Lattice constant c: theory against experiment

### 1T-HfSe2 (P-3m1)
| source | value | notes |
|---|---|---|
| experiment | 6.159 Å | octahedral coordination |
| experiment | 6.14 Å | 1T |
| PBE+D3(BJ) | 6.081 Å | calculated |
| r²SCAN+D3(BJ) | 6.199 Å | calculated |
| rVV10 | 6.201 Å | calculated |
| rev-vdW-DF2 | 6.171 Å | calculated |
| r²SCAN+rVV10 | 6.207 Å | calculated |

### CrS (P63/mmc)
| source | value | notes |
|---|---|---|
| experiment | 5.75 Å | NiAs type |
| PBEsol | 5.659 Å | calculated |

### Cs2V5O13 (I4mm)
| source | value | notes |
|---|---|---|
| experiment | 11.74 Å | tetragonal, X-ray diffraction |
| r2SCAN | 11.74 Å | calculated |
| PBE+U | 12.35 Å | calculated |
| HSE06 | 12.3 Å | calculated |

### delafossite AgAlO2 (R-3m)
| source | value | notes |
|---|---|---|
| experiment | 18.316 Å | 3-layer polytype, powder XRD |
| experiment | 18.27 Å | 3-layer polytype, powder |
| PBEsol | 18.27 Å | calculated |
| r2SCAN | 18.38 Å | calculated |
| LDA | 18.1 Å | calculated |
| HSE06 | 18.33 Å | calculated |
| PBE | 18.52 Å | calculated |